Simulation summary

We ran WC on L10 FePt (biaxially strained by +0.8% in the (001) plane) and found that its net magnetization is 1.62 μB per atom. As measured, unstrained FePt (P4/mmm) has a net moment of 1.7 μB/atom.
When CdZnSeTe (P3m1, #156) is calculated with HSE06, the calculated bandgap is 1.56 eV.
We ran r2SCAN on L10 NiFe (P4/mmm, #123) (biaxially strained by +3% in the (100) plane, cell otherwise fixed) and found that its calculated bandgap is 0.00 eV.
When Ag2S (Cmcm, #63) (biaxially strained by -1.5% in the (001) plane, cell otherwise fixed) is calculated with MACE-MPA-0 (machine-learned potential) (remark: doubtful: it relaxed to a cell whose proportions differ from the given one's by over 8%; without LO-TO splitting), the maximum zone-center phonon frequency (no LO-TO splitting) is 315 cm^-1.
We ran HSE06 on SnZnS2 (P-6m2, #187) and found that its calculated bandgap is 1.89 eV.
We ran PET-OMat-S (machine-learned potential) on TaNb2P3 (Cm, #8) (Cm ordering, 42% unlike pairs) and found that its ΔEf is -0.96 eV/atom.
When cubic SrTiO3 (Pm-3m, #221) (-1.2% [110] uniaxial strain) is calculated with r2SCAN (remark: doubtful), the reciprocal of the direction-averaged inverse hole effective mass is 1.140 m_e.
When NbN (Fm-3m) is calculated with r2SCAN (remark: without LO-TO splitting), the maximum zone-center phonon frequency (no LO-TO splitting) is 354 cm^-1.
We ran PET-OMat-S (machine-learned potential) on IrNi3Ge2Si2 (Pm) and found that its cell volume per atom is 13.6 Å³ per atom.
When EuPd2As2 (P4/mmm, #123) is calculated with PBE, the cell volume per atom is 19.9 Å³ per atom.
When an atomically thin sheet of BiSbTe3 (-3% in-plane biaxial strain) is calculated with PBEsol, the avg. NN distance rNN is 3.003 angstrom, the thickness t measured between outermost atomic centres is 7.708 angstrom, the shortest bond length from Bi to its first coordination sphere is 3.015 angstrom and the longest Bi–neighbour distance in the first coordination sphere is 3.185 angstrom.
When face-centered cubic Pt is calculated with PBE, the C44 is 66.21 GPa, the ν (Hill average) is 0.395, the longitudinal sound velocity vl (polycrystalline) is 3.956 km/s, the polycrystalline shear wave velocity is 1.650 km/s and the Debye temperature derived from elastic moduli is 222.2 K. In the lab, it shows a C44 of 76.5 GPa (fcc), a Poisson's ratio of 0.377 (293 K), a longitudinal speed of sound of 3.96 km/s (polycrystal, 293 K), a transverse speed of sound of 1730 m/s (293 K) and a Debye temperature of 225 K.
We ran PBE on Co3PdSi4 (R3, #146) and found that its cell volume per atom is 11.7 Å³ per atom.
We ran SevenNet-0+D3(BJ) (machine-learned potential) on HfO2 (P42/nmc) and found that its total energy relative to the CaF₂-type structure is -17.56 meV per atom.
We ran MACE-MPA-0 (machine-learned potential) on Pu2C3-type La2C3 (-0.5% [111] uniaxial strain) and found that its cell volume per atom is 17.2 Å³ per atom. In experiments on unstrained La2C3 (I-43d), the volume is 17.14 Å³/atom (diffraction).
We ran LDA on Fe2Ni4GeSi (P4/mmm, #123) (biaxially strained by +2% in the (001) plane, cell otherwise fixed) and found that its DOS near EF (about ±0.2 eV) is 1.251 states/eV per atom, its spin polarization near the Fermi level is -57.54 %, its maximum local spin moment is 2.234 μ_B, its strain-induced change in total energy is 11.96 meV per atom and its half-trace of the in-plane stress tensor (compression negative) is 8.290 GPa.